{"compound": "wurtzite cadmium telluride", "space_group": "P6_3mc", "system": "applied [11-20]–[1-100] shear of +2.4%", "method": "DSH", "theoretical band gap [eV]": 1.65, "expt.": "CdTe (P63mc): band gap 1.47 eV (film, UV-Vis absorption)"}